| formula | symmetry | system | method | remark | result | measured |
|---|---|---|---|---|---|---|
| Ca2Fe2TaN5 | P1 | - | r²SCAN | - | formation enthalpy -0.93 eV per atom | - |
| Nb2VS4 | Pmma | - | r²SCAN | - | bulk elastic modulus 103 GPa | - |
| NiPt | I41/amd | - | r²SCAN | - | bulk elastic modulus 233 GPa | - |
| NiV2O5 | P-1 | - | r2SCAN+U | - | mean atomic volume 11.1 Å³/atom | - |
| Ru2OBr2Cl4 | Cm | - | HSE06 | - | calculated bandgap 1.15 eV | - |
| NaBiAlOsO6 | R3 | (01-12)-oriented surface | r²SCAN | may be polar | surface energy 1.15 J/m2 | - |
| CsPO3 (cesium metaphosphate) | P21/c | - | r²SCAN | - | mean atomic volume 18.7 Å³/atom | - |
| Pd2InF7 | P21/c | - | r²SCAN | - | formation enthalpy -1.92 eV per atom | - |
| MnVSiO4 | Pnma | - | LDA+U | - | GBT spin-spiral twist rate 57 ° per nm | - |
| ScS2 | P2/c | - | r2SCAN+rVV10 | - | formation enthalpy -1.82 eV per atom | - |
| Ir4GaAl2 | I4/mmm | - | r²SCAN | - | mean atomic volume 13.7 Å³/atom | - |
| FePd2Ag | P4/mmm | - | r²SCAN | - | bulk elastic modulus 158 GPa | - |
| Nb3CrSb8 | Pm | double counting: fixed, bands: pbesol, kelvin: 600 | PBEsol+DMFT at 600 K with a fixed double counting, paramagnetic | - | DMFT bandgap Eg in the PM phase 0.0 eV; max. long-lived local moment mz (DMFT, PM phase) 2.62 Bohr magnetons; largest DMFT instantaneous local moment m_inst along the spin quantisation axis 3.17 Bohr magnetons | - |
| Bi2O3 (bismuth oxide) | R3 | - | DD-RSH-CAM with spin-orbit coupling | - | calculated lowest direct band-to-band transition energy minus band gap in DD-RSH-CAM 0.09 eV | - |
| Ba2V2Se5 | Pbam | - | r²SCAN | - | ρ 5.04 g cm⁻³; E_compound − E_competing phases 70 meV/atom; cohesive energy Ec 4.44 eV per atom | - |
| Al2SiO5 | Cmc21 | - | HSE06 | - | calculated bandgap 5.87 eV | Al2SiO5 (Pnma): band gap 9.1 eV (single crystal, XPS valence edge plus core-level electron energy loss onset) |
| V2ReMn | Fm-3m | double counting: fixed, bands: r2scan, kelvin: 600 | r2SCAN+DMFT at 600 K with a fixed double counting, paramagnetic | - | DMFT bandgap Eg in the PM phase 0.0 eV; m*/m_band (DMFT) 1.16; linear specific-heat coefficient γ (DMFT, per f.u.) 3.6 mJ/(mol K²); DMFT local moment m_loc on long timescales 0.07 Bohr magnetons; largest DMFT instantaneous local moment m_inst along the spin quantisation axis 1.90 Bohr magnetons | - |
| Al2Mo4O9 | P-3c1 | - | r2SCAN+U | - | max. atomic moment 1.71 Bohr magnetons; saturation magnetic polarisation Js 0.00 T; energy of the lowest non-ferromagnetic order relative to the ferromagnetic state -359 meV per magnetic atom | - |
| NbVMn6 | P4/mmm | - | r²SCAN | - | max. atomic moment 3.85 Bohr magnetons; saturation magnetic polarisation Js 0.22 T; abs((N_↑ − N_↓)/(N_↑ + N_↓)) at EF 4 % | - |
| ScOsO4 | P21/c | - | r²SCAN | - | bulk elastic modulus 195 GPa | - |
| YbSiBr6 | P-3 | - | r2SCAN+rVV10 | - | mean atomic volume 35.7 Å³/atom | - |
| BaFeSn | Pmma | - | r²SCAN | - | formation enthalpy -0.41 eV per atom | - |
| LiNi3Fe3O8 | R-3m | - | r²SCAN | - | net spin moment 0.20 μB/atom | - |
| Zr2Nb6Mn9Si2 | P-6m2 | non-spin-polarized | r²SCAN | - | mean atomic volume 14.1 Å³/atom | - |
| PtMoS4 | P312 | - | r2SCAN+rVV10 | - | calculated bandgap 0.61 eV | - |
| CaIrO3-type magnesium metagermanate | - | - | the RPA on the volume (on r2SCAN's orbitals) | - | volume in the random-phase approximation 9.09 Å³/atom | MgGeO3 (C2/c): volume 10.88 Å³/atom (293 K, diffraction) |
| Ta3Te | Cmcm | (100)-oriented surface | r²SCAN | - | vacuum work function 4.77 eV | - |
| PdRuMoO6 | P1 | - | r²SCAN | the magnetic order is undecided | max. atomic moment 1.09 Bohr magnetons; saturation magnetic polarisation Js 0.06 T; abs((N_↑ − N_↓)/(N_↑ + N_↓)) at EF 19 % | - |
| Sr2ON2 | I41/amd | - | r²SCAN | - | net spin moment 0.00 μB/atom | - |
| Zr3Ta3Si2B | P-62m | (10-10)-oriented surface | r²SCAN | - | vacuum work function 3.85 eV | - |
| Na2HfGeO5 | Pna21 | non-spin-polarized | r²SCAN | - | ρ 4.85 g cm⁻³; cohesive energy Ec 5.48 eV per atom | - |
| Ba2Fe3IrAs4 | C222 | - | r²SCAN | - | formation enthalpy -0.65 eV per atom | - |